Simulation summary

FeCoB in Ima2
functional: r²SCAN
shear modulus: 145 GPa
Young's modulus: 367 GPa

SiB3 in Imma
functional: r²SCAN
shear modulus: 139 GPa
Young's modulus: 325 GPa

Ti2MoTl in P4/mmm
functional: r²SCAN
shear modulus: 60 GPa
Young's modulus: 157 GPa

FeN (iron nitride) in F-43m
functional: r²SCAN+rVV10
shear modulus: 60 GPa
Young's modulus: 161 GPa

SrZnSnSe4 in Ama2
functional: r²SCAN+rVV10
shear modulus: 20 GPa
Young's modulus: 50 GPa

SrBi2Mo4O16 (strontium bismuth molybdenum oxide) in C2/c
functional: r²SCAN+rVV10
shear modulus: 30 GPa
Young's modulus: 78 GPa

CaAgSb (calcium silver antimonide) in Pnma
functional: r²SCAN+rVV10
shear modulus: 29.5 GPa
Young's modulus: 76 GPa

Mg3Te2Se in Cc
functional: r²SCAN+rVV10
shear modulus: 14 GPa
Young's modulus: 39 GPa

Hf3ZrN (hafnium zirconium nitride) in Cm
functional: r²SCAN
shear modulus: 71 GPa
Young's modulus: 181 GPa

Li2BaSe2 (lithium barium selenide) in P-3m1
functional: r²SCAN
shear modulus: 24 GPa
Young's modulus: 58 GPa

fergusonite LaNbO4 in C2/c
functional: r²SCAN
shear modulus: 39 GPa
Young's modulus: 104 GPa

HfMnSb2 (hafnium manganese antimonide) in P-3m1
functional: r²SCAN
shear modulus: 43 GPa
Young's modulus: 106 GPa

Ca6Co3FeO12 (calcium cobalt iron oxide) in C2
functional: r²SCAN+U
shear modulus: 78 GPa
Young's modulus: 197 GPa

Cd3MnTe4 in Pmm2
functional: r²SCAN+rVV10
shear modulus: 13 GPa
Young's modulus: 36 GPa

CaCo2B2 (calcium cobalt boride) in I4/mmm
functional: r²SCAN
shear modulus: 85 GPa
Young's modulus: 204 GPa

MgZn3O4 (magnesium zinc oxide) in Cm
functional: r²SCAN
shear modulus: 44 GPa
Young's modulus: 120 GPa

Co2RhS4 (cobalt rhodium sulfide) in Imma
functional: r²SCAN
shear modulus: 57 GPa
Young's modulus: 146 GPa

LiTcO4 (lithium technetium oxide) in P21/c
functional: r²SCAN+rVV10
shear modulus: 15 GPa
Young's modulus: 38 GPa

Ti5Al2C3 MAX phase
functional: r²SCAN
shear modulus: 131.6 GPa
Young's modulus: 309 GPa

NdFeRu in Imma
functional: r²SCAN
shear modulus: 32 GPa
Young's modulus: 89 GPa

SnV3O9 (tin vanadium oxide) in Cc
functional: r²SCAN+U
shear modulus: 26 GPa
Young's modulus: 63 GPa

Fe-Rh-Ga compound Fe3Rh4Ga in P4/mmm
functional: r²SCAN
shear modulus: 86 GPa
Young's modulus: 228 GPa

fergusonite GdNbO4
functional: r²SCAN
shear modulus: 59 GPa
Young's modulus: 156 GPa

V-Pt compound VPt4 in Cmmm
functional: r²SCAN
shear modulus: 101 GPa
Young's modulus: 267 GPa

ZnHfN2 in P3m1
functional: r²SCAN
shear modulus: 94 GPa
Young's modulus: 243 GPa

Co5Al4Ge (cobalt aluminum germanide) in P4/mmm
functional: r²SCAN
shear modulus: 110 GPa
Young's modulus: 274 GPa

NaSi2N3 in Cmc21
functional: r²SCAN
shear modulus: 125 GPa
Young's modulus: 311 GPa

CuFeO3 (copper iron oxide) in R-3
functional: r²SCAN+U
shear modulus: 92 GPa
Young's modulus: 241 GPa

Mn-Sn compound MnSn in P6/mmm
functional: r²SCAN
shear modulus: 48 GPa
Young's modulus: 115 GPa

B1 TaC
functional: r²SCAN
shear modulus: 232 GPa
Young's modulus: 567 GPa
lab value: shear modulus = 216 GPa (room-temperature experiment of Brown et al. 1966), Young's modulus = 560 GPa

Ba2MgMoO6 in Fm-3m
functional: r²SCAN
shear modulus: 82 GPa
Young's modulus: 204 GPa

KNaZn3O4 (potassium sodium zinc oxide) in Cm
functional: r²SCAN
shear modulus: 33 GPa
Young's modulus: 87 GPa